First-principles data

| Compound | Symmetry | Method | Result | expt. |
|---|---|---|---|---|
| wurtzite GaSb | P63mc | PBE+D3(BJ) | atomic volume 28.8 Å³/atom | - |
| orthorhombic TiO2 (titanium dioxide) | Pnma | PBE | atomic volume 17.1 Å³/atom | TiO2 (P42/mnm): volume 10.41 Å³/atom (diffraction) |
| tetragonal FeGa3 (iron trigallide) | P4_2/mnm | r2SCAN | atomic volume 15.5 Å³/atom | volume 16.12 Å³/atom (diffraction) |
| trigonal ordered GaP0.5Sb0.5 | P3m1 | PBE | ρ_calc 4.802 g/cm^3; average nearest-neighbor distance ⟨dNN⟩ 2.470 Å; a 4.132 Å; c lattice constant 6.835 Å; mean distance between the gallium site and the 4 closest atoms 2.545 Å | - |